Computed values

Within r2SCAN+rVV10, the hexagonal CsNdSe2 (0001) surface (space group P63/mmc) is found to have a surface energy of 0.5 J/m2.

monoclinic ordered Ba0.25Ca0.75TeO4 (space group P2) was studied in r2SCAN, where its bulk modulus equals 86 GPa.

Within DD-r2SCANH with spin-orbit coupling, Ruddlesden-Popper distrontium titanate is found to have an excess of the least direct gap over the band gap by DD-r2SCANH of 0.15 eV.

tetragonal CsRhPtGe2 (space group I-4m2) was studied in r2SCAN, where its formation energy equals -0.5 eV/atom.

the rhombohedral Li4BiNb3O12 (0001) surface (space group R3) was studied in r2SCAN (remark: may be polar), where its surface energy equals 1.2 J/m2.

Within r2SCAN, hexagonal Na3NiAu2Bi3 (space group P-62m) (slab: large) is found to have an adsorption energy of H by r2SCAN of -0.17 eV.

trigonal BSCl (space group P-3m1) was studied in r2SCAN+D4, where its calculated band gap equals 2.8 eV.

Within r2SCAN+rVV10, tetragonal Ba2La2Zn13 (space group I4/mmm) is found to have a net magnetic moment of 0.0 μB/atom.

PaFe3 (space group P63/mmc) was studied in r2SCAN, where its net magnetic moment equals 1.3 μB/atom.

the tetragonal CrIrAu (001) surface (space group P4/nmm) was studied in r2SCAN, where its surface energy equals 0.9 J/m2.

monoclinic Au2GeSe3 (space group Cc) was studied in a learned potential, on a structure that the potential relaxed and DFT didn't, where its volume by a learned potential, on a structure that it relaxed and DFT didn't equals 23.47 Å³ per atom, its formation energy by a learned potential, on a structure that it relaxed and DFT didn't equals -0.065 eV per atom and its energy above rivals by a learned potential, on a structure that it relaxed and DFT didn't equals 104 meV per atom.

Within r2SCAN+rVV10, tetragonal KCa11Sb6 (space group P4/nmm) is found to have a mean surface energy of the equilibrium shape of 0.43 J/m², a share of the equilibrium shape on its main form of face of 56 %, a flatness of the equilibrium shape of 2.66, an elongation of the equilibrium shape of 1, a sphericity of the equilibrium shape of 0.78 and a formation energy of a 5 nm particle of -0.890 eV per atom.

tetragonal hafnium diantimonide (space group I4/mcm) was studied in r2SCAN+rVV10, where its density equals 9.91 g/cm³, its energy above competing phases equals 7 meV/atom, its cohesive energy equals 4.58 eV/atom and its states at Fermi level equals 0.14 per eV per atom.

GeS2 (space group P42/nmc) was studied in r2SCAN+D4, where its net magnetic moment equals 0.0 μB/atom.

monoclinic ordered InSb0.2As0.4P0.4 (space group C2) was studied in HSE06, where its calculated least direct gap equals 0.71 eV and its calculated band gap with spin-orbit coupling equals 0.61 eV.

Within HSE06, triclinic AgTiTaO5 (space group P-1) is found to have a formation energy of -2.5 eV/atom.

HfGeO4 (space group C2) was studied in HSEsol, where its formation energy equals -2.7 eV/atom.

Sb2SiTe4 (space group R-3m) was studied in rev-vdW-DF2, where its formation energy equals 0.0 eV/atom.

Within HSE06, Gd16Ga8O35 (space group P1) is found to have a calculated band gap of 3.3 eV.

Ni3SeS (space group R3) was studied in PBEsol, where its shear modulus equals 57 GPa and its Young's modulus equals 151 GPa.

GaOCl (space group Pca21) was studied in r2SCAN, where its mean electron effective mass equals 0.47 m_e.

Within HSE06, Hf7Ni8Sn4Sb4 (space group I-4m2) is found to have a calculated band gap of 0.7 eV.

Within r2SCAN, orthorhombic TiCuGe (space group Pnma) is found to have a formation energy of -0.5 eV/atom.

Within r2SCAN, trigonal RbSc3Hf2N6 (space group P-3m1) is found to have a formation energy of -1.9 eV/atom.

LaHfN2 (space group R-3m) was studied in PBEsol, where its shear modulus equals 117 GPa and its Young's modulus equals 291 GPa.

Within r2SCAN, orthorhombic Sc2ZrTi2N5 (space group Immm) (nonmagnetic calculation) is found to have a calculated band gap of 0.0 eV.

Experimentally, CdSnF6 (R-3) has a volume of 15.06 Å³/atom (diffraction). CdSnF6 (space group P21/c) (no spin) was studied in r2SCAN+rVV10, where its volume equals 15 Å³/atom.

CsMn6Ge2 (space group P4/mmm) was studied in r2SCAN, where its mean surface energy of the equilibrium shape equals 0.56 J/m², its share of the equilibrium shape on its main form of face equals 57 %, its flatness of the equilibrium shape equals 3.14, its elongation of the equilibrium shape equals 1, its sphericity of the equilibrium shape equals 0.75 and its formation energy of a 5 nm particle equals 0.061 eV per atom.

Within r2SCAN, the orthorhombic CaPoO3 (201) surface (space group Pna21) is found to have a surface energy of 0.8 J/m2.

cubic Y4ON3 (space group Pm-3m) was studied in r2SCAN, where its surface energy of the lowest termination of the easiest face equals 1.07 J/m².

Bi2GeS4 (space group R-3m) was studied in r2SCAN+rVV10, where its exfoliation energy equals 17.7 meV/Å², its depth of a free layer's highest filled level below the vacuum's equals 6.25 eV, its net moment of a free layer equals 0 μB per nm², its calculated excess of a free layer's least direct gap over its band gap equals 0.24 eV and its calculated excess of a free layer's band gap over the crystal's equals 0.21 eV.

Within r2SCAN, orthorhombic Li3Sr2SbO6 (space group Fddd) is found to have a net magnetic moment of 0.0 μB/atom.